Simulation summary

GaAl$_2$Sb$_2$As (space group Imm2, #44) ((001) biaxial strain, ε = +1.5%) was studied in DFT (PBE), where its volume equals 28.3 Å3/atom.
ZrCr$_2$Nb$_2$N$_5$ (space group Imm2, #44) was studied in DFT (PBE) (remark: not the ground state), where its density of electronic states g(E) within roughly 0.2 eV on either side of the Fermi level equals 0.419 states/eV per atom and its spin polarisation of the electronic states near the Fermi level equals 5.96 %.
TaW$_6$Mo (space group P2/m, #10) was studied in DFT (PBEsol), where its lattice parameter a equals 2.742 Å, its b lattice parameter equals 4.477 Å, its unit cell dimension c equals 10.38 Å, its crystallographic density D$_x$ equals 18.05 g/cm³, its mean nearest-neighbor separation equals 2.720 Å and its angle between the a and c axes of the conventional cell equals 95.05 °.
SiGe (space group Cm) was studied in SevenNet-0 (machine-learned potential), where its volume equals 21.9 Å3/atom.
Within WC, Mo2SSe2Te (space group P3m1) (+1.5% biaxial strain in the (0001) plane, other dimensions held) is found to have a direction-averaged hole mass m$_h$ (harmonic mean) of 0.857 m₀.
YB$_6$ (space group Pm-3m, #221) was studied in DFT (PBEsol), where its formation enthalpy equals -0.39 eV atom⁻¹.
LaYAlGaO$_6$ (space group R3, #146) was studied in DFT (PBE), where its formation enthalpy equals -2.98 eV atom⁻¹.
Within DFT (r2SCAN), a two-dimensional (2D) nanosheet of TiSe$_2$ is found to have a density of electronic states g(E) within roughly 0.2 eV on either side of the Fermi level of 0.176 states/eV per atom and an average two-dimensional elastic modulus E$_{2D}$ of 66.30 N/m.
A two-dimensional (2D) nanosheet of CrBr$_3$ (+1.5% in-plane biaxial strain) was studied in hybrid DFT (HSE06), where its VBM depth below vacuum equals 7.65 eV.
Within DFT (PBE), ordered Mg$_{0.25}$Zn$_{0.75}$O (space group P3m1, #156) (+1% (0001) biaxial strain, out-of-plane dimension fixed) is found to have a theoretical band-gap energy of 1.11 eV. In experiments on Mg0.25Zn0.75O (alloy, wurtzite, P63mc), the band gap is 3.8 eV (film, 300 K, optical absorption).
A two-dimensional (2D) nanosheet of ordered W$_{0.5}$Mo$_{0.5}$Se$_2$ (+1.6% in-plane biaxial strain) was studied in HSE06@PBE, where its theoretical band-gap energy equals 1.84 eV.
NiWO$_4$ (space group Cmmm, #65) (spin-restricted) was studied in optB88-vdW (remark: doubtful), where its density of electronic states g(E) within roughly 0.4 eV on either side of the Fermi level equals 0.586 states/eV per atom.